DFT results

YGaH₆ (R-3m, no. 166) by vdW-DF2 => atomic volume 9.3 Å3/atom
HgGaAlTe₄ (I-4, no. 82) by rMS-RPBEl => atomic volume 33.7 Å3/atom
ZnGa₂SeSTe₂ (P1, no. 1) by PBEsol => atomic volume 25.8 Å3/atom
In₇N₂P₄As (R3m, no. 160), -2.25% uniaxial strain along [11-20] by r2SCAN+D4 => atomic volume 22.6 Å3/atom
Pd₅Co (P4/mmm, no. 123) by PBEsol (remark: not the ground state) => atomic volume 14.0 Å3/atom
ZnIn₄P₄S (R3m, no. 160) by PET-OMat-S (machine-learned potential) => atomic volume 25.4 Å3/atom
In4AsBi3 (P-43m) by PET-OMat-S (machine-learned potential) => atomic volume 37.5 Å3/atom
Au₃N (Pm-3m, no. 221) by PBEsol => atomic volume 19.1 Å3/atom
ZnTe (P6₄22, no. 181), -2.4% uniaxial strain along [1-100] by PET-MAD-S 1.6 (machine-learned potential) => atomic volume 25.6 Å3/atom; vs measured: unstrained ZnTe (F-43m): volume 28.08 Å³/atom (diffraction)
RbNaZn2As2 (P4mm) by BLYP => atomic volume 27.4 Å3/atom
33R-SiC, +0.5% biaxial strain in the (11-20) plane by PET-OMat-S (machine-learned potential) => atomic volume 10.6 Å3/atom; vs measured: unstrained SiC (P3m1): volume 10.34 Å³/atom (diffraction)
W₂RuNi (Pmm2, no. 25), +1% uniaxial strain along [001] by AM05 => atomic volume 13.8 Å3/atom
LaGa₂Si₂ (P-3m1, no. 164) by MS-B86bl => atomic volume 21.8 Å3/atom
Bi3SbSeTe5 (Cm) by rVV10 => atomic volume 34.7 Å3/atom
chalcopyrite BeGeN₂, +0.8% biaxial strain in the (100) plane by TM (remark: doubtful: the cell isn't fully relaxed) => atomic volume 9.3 Å3/atom
SnCdSeTe (P6₃mc, no. 186) by r2SCAN+rVV10 => atomic volume 33.0 Å3/atom
In₇As₂Sb₅ (R3m, no. 160) by r²SCAN => atomic volume 33.3 Å3/atom
CsMg4Sb3 (P4/mmm) by MACE-MPA-0 (machine-learned potential) => atomic volume 33.0 Å3/atom
LiGe₂H₃O₅ (P1, no. 1) by MACE-MPA-0 (machine-learned potential) => atomic volume 12.9 Å3/atom
CdHgS₂ (C2, no. 5) by r²SCAN => atomic volume 22.8 Å3/atom
Ta₂Sn (I4/mmm, no. 139) by PBEsol => atomic volume 18.6 Å3/atom
MgTaIr₂ (I4/mmm, no. 139) by vdW-DF-cx => atomic volume 15.4 Å3/atom
W₂Nb (Cmcm, no. 63) by LDA => atomic volume 16.0 Å3/atom
Nb₅As₂P₃ (P-6m2, no. 187) by r2SCAN+SOC => atomic volume 16.6 Å3/atom